Simulation summary

With HSE06@PBE, we obtain for hafnia(100) surface (P4₂/nmc, #137) (9.0 Å film) an ionisation energy of 6.22 eV. Calculations on Nb1 S3 Se1 W1 (P3m1, #156) with GFN1-xTB (tight binding) yield an electronic DOS in a window of about ±0.4 eV centered on the Fermi energy of 0.538 states/eV per atom. Calculations on the neutral point defect v(Ge) (6-fold site) in Ge5 N8 Sn1 (F4̄3m, #216) (28-atom cell, from the pure elements) with LAK (remark: doubtful: it includes the strain energy of another functional's geometry) yield an energy of formation of 7.41 eV. Calculations on Cd1 Sn1 Te3(112̄0) surface (R3m, #160) (8.8 Å film) with PBE+D3(BJ) yield a CBM depth below vacuum of 4.05 eV. With DFT-PBE, we obtain for magnesium germanium phosphide(010) surface (Pna2₁, #33) (8.2 Å film) an ionisation energy of 5.51 eV. Calculations on the (11-20) surface of Na2PdC2 (P-3m1) (8.9 Å film) with DFT (LDA) yield a computed Eg of 0.64 eV. When bulk Na2PdC2 (P-3m1) is measured, the smallest direct gap is 2.09 eV (powder, diffuse reflectance). With DFT-PBE, we obtain for the neutral point defect Oᵢ in Nb1 W2 (I4/mmm, #139) (27-atom cell) a maximum host-atom displacement of 0.308 angstrom. With DFT-PBEsol, we obtain for L12 TaCo3 (Pm-3m) a ΔEf of -0.27 eV atom⁻¹. Calculations on the neutral point defect v(Ga) (next to 4 P) in As3 Ga5 P2 (I4̄m2, #119) (30-atom cell, from the pure elements) with vdW-DF2 (remark: doubtful: it includes the strain energy of another functional's geometry) yield an energy of formation of 3.36 eV. Calculations on antifluorite magnesium silicide(110) surface (8.9 Å film) with SCAN yield an ionisation energy of 3.97 eV. With DFT (r2SCAN), we obtain for Li8 O16 S3 Se1 (P1, #1) a conduction-band effective mass of 1.49 m_0. Calculations on the neutral point defect v(Zr) in H2 Ti1 Zr1 (Pmmm, #47) (32-atom cell) with DFT-PBEsol yield an electronic DOS in a window of about ±0.4 eV centered on the Fermi energy of 0.617 states/eV per atom. Calculations on the (11-20) surface of CrMoCN (P-6m2) (5.5 Å film) with DFT-PBEsol (remark: doubtful) yield an avg. NN distance rNN of 1.953 angstrom, an extent of the slab's atomic coordinates along the surface normal of 3.999 angstrom and a shortest nearest-neighbor distance of 1.871 angstrom. With DFT (LDA), we obtain for a 2D slab of Ge1 S2 Se4 Sn2 (Cm, #8) (2 layers) (remark: doubtful) a CBM depth below vacuum of 5.48 eV. With SevenNet-0 (machine-learned potential), we obtain for cesium monofluorophosphate (Pnma, #62) a ΔEf of -2.43 eV atom⁻¹. With DFT-PBEsol, we obtain for the point defect Ge(Ga) (9-fold site) in Ga4 Ti5 (P6₃/mcm, #193) (1 in 16) a ΔE_sub of -0.74 eV.